First-principles data

ZrHfMo4N6 [P-3m1], ε_[0001] = -2%, uniaxial by PET-MAD-S 1.6 (machine-learned potential) → atomic volume 10.6 Å³/atom
CdSc2Se4, ultrathin sheet, with the lattice vectors of MgSc2Se4 by DFT (PBEsol) → electron affinity 4.23 eV
CdHgSSe [R3m], (0001)-plane biaxial strain: -4.5% by PET-OMAD-S (machine-learned potential) → atomic volume 25.4 Å³/atom
MoRe3S4Te4 [R3m] by PET-MAD-S 1.6 (machine-learned potential) → stiffness matrix element C44 28.69 GPa, νH 0.297, polycrystalline longitudinal elastic wave velocity vl 3.700 km/s, transverse sound velocity vt of the polycrystalline aggregate 1.987 km/s, Debye temperature from elastic constants 237.3 K
Nb2Mo3Co2Si [Ibam] by DFT (PBE) → max. atomic spin moment ms 0.000 μ_B
CoCuAl [F-43m], biaxially strained by +1.5% in the (111) plane, cell otherwise fixed by PW91 → density of electronic states g(E) within roughly 0.2 eV on either side of the Fermi level 1.206 states/eV per atom, mean carrier speed at the Fermi energy 2.372 10⁵ m/s, spin polarization near the Fermi level -56.27 %, max. atomic spin moment ms 1.037 μ_B
titanium [Im-3m] by DFT (r2SCAN) (remark: doubtful: the cell is unstable against strain in DFT) → stiffness matrix element C11 89.44 GPa, stiffness matrix element C12 124.0 GPa, stiffness matrix element C44 43.67 GPa
ThPd2H2 [P6/mmm] by r²SCAN+rVV10 → atomic volume 13.4 Å³/atom
MgSnN2 [P3m1] by DFT (PBE) (remark: without LO-TO splitting) → maximum zone-center phonon frequency (no LO-TO splitting) 639 cm⁻¹
MnCoSi [Pnma] by DFT (LDA) (remark: doubtful) → magnetic moment per atom 0.73 μB per atom
Ba2ZrPbO6 [Fm-3m], (001)-plane biaxial strain: -3% by PBE+rVV10L → calculated lowest direct band-gap energy E_dir 2.497 eV
NiCu [P-6m2] by DFT (PBEsol) (remark: doubtful) → density of electronic states g(E) within roughly 0.2 eV on either side of the Fermi level 0.820 states/eV per atom, spin polarization near the Fermi level -15.97 %, max. atomic spin moment ms 0.125 μ_B
ruthenium aluminide [Pm-3m], with the lattice vectors of CoAl by SevenNet-0 (machine-learned potential) → bulk modulus 430 GPa
Ba2CaWS6 [I4/m], (100)-plane biaxial strain: +1% by rSCAN → calculated lowest direct band-gap energy E_dir 0.503 eV
rocksalt zinc sulfide by r²SCAN+D3(BJ) → atomic volume 15.9 Å³/atom [experimental value: ZnS (10-layer polytype, P63mc): volume 19.76 Å³/atom (diffraction)]
BaCaTi2O6 [Pmm2], with the lattice vectors of BaSrTi2O6 by DFT (PBEsol) (remark: without LO-TO splitting) → maximum zone-center phonon frequency (no LO-TO splitting) 778 cm⁻¹
boron arsenide, ultrathin sheet by DFT (PBE) → calculated lowest direct band-gap energy E_dir 0.754 eV
NbRhCoAg [Pmmm], (001)-plane biaxial strain: +3% by DFT (LDA) → density of electronic states g(E) within roughly 0.2 eV on either side of the Fermi level 0.294 states/eV per atom, mean carrier speed at the Fermi energy 3.530 10⁵ m/s
Pb2TeS [R-3m] by DFT (PBEsol) → atomic volume 29.3 Å³/atom
NaAgCl2 [P4/mmm] by PET-MAD-S 1.6 (machine-learned potential) (remark: without LO-TO splitting) → maximum zone-center phonon frequency (no LO-TO splitting) 196 cm⁻¹
YSc2In2N5 [R-3m], ordered R-3m structure with 25% unlike-atom pairs by PET-OMat-S (machine-learned potential) → ΔHf -1.01 eV per atom
zincblende SiGe, ε_[111] = -1%, uniaxial by DFT (PBEsol) → lowest zone-center optical phonon frequency (negative if imaginary) 411.1 cm⁻¹
alpha-quartz SiO2 [P3221] by rigid-ion Morse (force field) → atomic volume 12.7 Å³/atom [experimental value: volume 12.54 Å³/atom (diffraction)]
ZrSi5N8 [I-4], under uniaxial strain of +1.6% in the [100] direction, other dimensions fixed by HSE06@PBE → calculated lowest direct band-gap energy E_dir 4.480 eV
fcc nickel, (111)-plane biaxial strain: +2.4% by DFT (PBE) → density of electronic states g(E) within roughly 0.2 eV on either side of the Fermi level 1.751 states/eV per atom, mean carrier speed at the Fermi energy 2.679 10⁵ m/s, spin polarization near the Fermi level -79.51 %, max. atomic spin moment ms 0.635 μ_B, energy difference ΔE with respect to the unstrained lattice 14.69 meV/atom, average in-plane stress (tensile positive) 8.591 GPa [experimental value: unstrained Ni (Fm-3m): ordered moment 0.6 μB (for Ni, reduced to saturation at 0 K)]
TiRuO4 [Pmn21], ε_[001] = -0.75%, uniaxial by MACE-MPA-0 (machine-learned potential) → energy difference ΔE with respect to the unstrained lattice 0.208 meV/atom, uniaxial stress (tension positive) -0.771 GPa
Co2NiAg [P3m1], +1% uniaxial strain along [0001] by DFT (PBEsol) → mean transverse normal strain -0.210 %
1T-titanium diselenide, (0001)-plane biaxial strain: -1.6% by rev-vdW-DF2 → lattice constant a 3.464 Å, lattice constant c 6.048 Å, ρ 5.438 g/cm3, ⟨dNN⟩ 2.544 Å, shortest bond length from Se to its first coordination sphere 2.544 Å, longest Se bond length in the first coordination shell 2.544 Å [experimental value: unstrained TiSe2 (CdI2 type, P-3m1): a = 3.54 Å; unstrained TiSe2 (hexagonal, P-3m1): density 5.26 g/cm³]
Sn2CSi [P3m1] by DFT (PBEsol) → atomic volume 21.3 Å³/atom
Ge2SbAlTe5 [P3m1], at 0.5 GPa by rev-vdW-DF2 → atomic volume 28.1 Å³/atom
SrPd2Ge2 [I4/mmm], pressurized to 8 GPa by DFT (LDA) → lattice constant a 4.199 Å, lattice constant c 9.996 Å, ρ 8.398 g/cm3, ⟨dNN⟩ 2.603 Å, ⟨d⟩ from the Ge site to its 5 NNs 2.455 Å [experimental value: SrPd2Ge2 (ThCr2Si2 type, I4/mmm) at ambient pressure: a = 4.422, c = 10.131 Å (polycrystal, powder X-ray diffraction)]
TiNbN2 [P4/mmm] by DFT (PBEsol) → atomic volume 9.9 Å³/atom